1. BaTiP2O8 in P-3m1: hybrid DFT (HSE06) formation energy per atom -2.86 eV per atom
2. LaRh₂NiB in P4/mmm, no. 123: MACE-MPA-0 (machine-learned potential) formation energy per atom -0.62 eV per atom
3. Li2Ga2S2TeSe in C2: PET-OMAD-S+D3(BJ) (machine-learned potential) formation energy per atom -0.90 eV per atom
4. ordered Zr₀.₅Ti₀.₅S₂Br₁.₅Cl₀.₅ in P1, no. 1: r2SCAN+D3(BJ) formation energy per atom -1.44 eV per atom
5. MgPb₂SnTe₂S₂ in P2/m, no. 10: DFT-PBEsol formation energy per atom -0.50 eV per atom
6. La₂AsN in P4/mmm, no. 123: PET-OMat-S (machine-learned potential) formation energy per atom -1.10 eV per atom
7. LuGaAl₂S₆ in R3m, no. 160: DFT (r2SCAN) formation energy per atom -1.38 eV per atom
8. Ba4TeSe3 in R-3m: r2SCAN+D4 formation energy per atom -2.31 eV per atom
9. LaBiSc₂O₆ in R3, no. 146: SevenNet-l3i5 (machine-learned potential) formation energy per atom -2.94 eV per atom
10. ordered NaSe₀.₅S₀.₅ in P6₃mc, no. 186: DFT (LDA) formation energy per atom -0.86 eV per atom
11. BeCdSeTe in Cc, no. 9: DFT (r2SCAN) formation energy per atom -0.64 eV per atom
12. Ti2AgCuAl2 in P-6m2: MACE-MPA-0 (machine-learned potential) formation energy per atom -0.22 eV per atom
13. Ta₂Al₃ in C2/m, no. 12: hybrid DFT (HSE06) formation energy per atom -0.31 eV per atom [measured: Ta2Al3 (phase not stated): formation enthalpy = -94.6 kJ/mol (298 K, Knudsen effusion mass spectrometry)]
14. ordered In₀.₂₅Ga₀.₂₅Al₀.₅Sb in P-42m, no. 111: DFT-PBEsol formation energy per atom -0.10 eV per atom
15. Ta₂Se₅ in C2/c, no. 15: AM05 (remark: doubtful: it includes the strain energy of another functional's geometry) formation energy per atom -0.50 eV per atom
16. Sr2HfO4 in Pbam: DFT-PBEsol formation energy per atom -3.21 eV per atom
17. BaPtZnAl2 in I4mm: vdW-DF-C09 formation energy per atom -0.59 eV per atom
18. Cs2AgF5 in P4/mmm: DFT (LDA) formation energy per atom -2.26 eV per atom
19. tetragonal GeS2 in I-42d: MACE-MPA-0 (machine-learned potential) (remark: doubtful: it includes the strain energy of another functional's geometry) formation energy per atom -0.31 eV per atom [measured: GeS2 (P21/c): formation enthalpy = -125 kJ/mol (at 298 K, by fluorine bomb calorimetry)]
20. YIr₃B₂ in P6/mmm, no. 191: DFT (LDA) (remark: doubtful: it includes the strain energy of another functional's geometry) formation energy per atom -0.73 eV per atom
21. Zr₃AlCN in P-3m1, no. 164: hybrid DFT (HSE06) (remark: doubtful: it includes the strain energy of another functional's geometry) formation energy per atom -1.14 eV per atom
22. Mg3ZnO4 in Pmm2: DFT-PBEsol formation energy per atom -2.43 eV per atom
23. CuInSiSe₄ in I-4, no. 82: hybrid DFT (HSE06) formation energy per atom -0.56 eV per atom
24. Mg₂WO₅ in Cmcm, no. 63: DFT (r2SCAN) formation energy per atom -2.66 eV per atom
25. ordered Sn₀.₁Si₀.₃Ge₀.₆ in Cm, no. 8: DFT-PBEsol formation energy per atom 0.04 eV per atom
26. Nb₅Pd in Cmmm, no. 65: DFT (r2SCAN) formation energy per atom -0.10 eV per atom
27. RbHI2 in I4/mcm: r2SCAN+D3(BJ)-ATM formation energy per atom -1.07 eV per atom
28. LuNi₄Sn in Cmmm, no. 65: DFT (r2SCAN) formation energy per atom -0.35 eV per atom
29. InBr₂I in C2/m, no. 12: DFT (r2SCAN) (remark: doubtful: it includes the strain energy of another functional's geometry) formation energy per atom -0.55 eV per atom
30. ordered In₀.₂₅Ga₀.₇₅As₀.₂₅P₀.₇₅ in R3m, no. 160: DFT-PBEsol formation energy per atom -0.31 eV per atom
31. MoCoRh5Ga in Pmmm: PET-OMat-S (machine-learned potential) formation energy per atom -0.26 eV per atom
32. LiBaAs in P-6m2, no. 187: AM05 formation energy per atom -0.92 eV per atom